Computed values

compound, symmetry, system, theory, remark, calculated E_gap [eV], measured
TaMnPt2, I4/mmm, -, PBEsol+SOC, -, 0.00, -
KAuSe, Cmcm, -, HSEsol, -, 2.68, -
BaSrMgSi2O7, P21, -, HSE06, -, 6.31, -
SrAuSn, P-6m2, -, HSE06, -, 0.00, -
PtSnS, Pca21, "(100) slab, thickness t = 9.2 Å", HSE12, "doubtful: the k-points may have missed a band edge, or a crossing of bands", 0.71, -
Y2CoAg, P4/mmm, -, HSE06, -, 0.00, -
BaAuO2, P63/mmc, "(11-20) slab, thickness t = 10.5 Å", HSE06, "doubtful: a missing or small moment may come from starting with too little spin, or none", 0.00, -
Sr2NiCu, P63/mmc, -, HSE06, -, 0.00, -
V11Ir, Immm, -, HSE06, -, 0.00, -
ordered CoSn0.5Ge0.5, P21/c, "(001) slab, thickness t = 13.4 Å", HSE06, -, 0.00, -
MnNiCu2, I-4m2, "(100) slab, thickness t = 7.2 Å", r2SCAN, -, 0.00, -
NaLi2Sb, Fm-3m, "(110) slab, thickness t = 16.7 Å", HSE06, -, 1.35, -
AsP5, Cm, "atomically thin sheet, 3 layers thick", HSE06+D3, -, 1.06, -
Sc4Ru2PdGa, R-3m, "(11-20) surface, 9.1 Å film", PBEsol, -, 0.00, -
delafossite PdCoO2, -, "(11-20) slab, thickness t = 7.0 Å", LDA, -, 0.00, "bulk PdCoO2 (R-3m): band gap 0 eV (a metal, no gap)"
ordered CdSe0.5Te0.5, Pmc21, "(010) slab, thickness t = 7.7 Å", BLYP, -, 1.00, -
MoMn2B4, Immm, "(100) slab, thickness t = 6.0 Å", BEEF-vdW, -, 0.00, -
Au4CuGa, Cmmm, "(100) surface, 8.3 Å film", vdW-DF3-opt2, -, 0.00, -
SrSnS2, Cm, "(010) slab, thickness t = 8.8 Å", LDA, -, 0.87, -
Cs2NaScH6, Fm-3m, "(110) slab, thickness t = 9.4 Å", r2SCAN, -, 3.04, -
Pb5SSe2Te2, C2/m, -, HSEsol, -, 0.79, -
AgTlS, Pnma, "(010) slab, thickness t = 4.3 Å", HSE06, -, 2.49, -
Al, R-3m, "(11-20) slab, thickness t = 11.4 Å", HISS, -, 0.00, "bulk Al (Fm-3m): band gap 0 eV (a metal, no gap)"
CoPdNi4, P3m1, "(11-20) slab, thickness t = 5.1 Å", HSEsol, -, 0.00, -
Ag4Cu3, C2/m, "(001) slab, thickness t = 22.6 Å", HSE06, -, 0.00, -
In5AsSb4, Imm2, "(010) surface, 11.4 Å film", HISS, -, 1.25, -
TiTaRuAl5, P4/mmm, -, optB88-vdW, -, 0.00, -
CoCu7, P21/m, "(010) slab, thickness t = 3.7 Å", HSE06, -, 0.00, -
VAu, P21/m, "(010) surface, 8.2 Å film", HSE06, -, 0.00, -
MgPt5Zn4, P4/mmm, -, LDA, -, 0.00, -
AgZnGaS3, Cm, "(010) slab, thickness t = 3.8 Å", HSE06, -, 3.33, -
wurtzite GaSb, P63mc, -, vdW-DF2, -, 0.00, "GaSb (P63mc): band gap 0.84 eV (nanostructure, monochromated valence EELS onset)"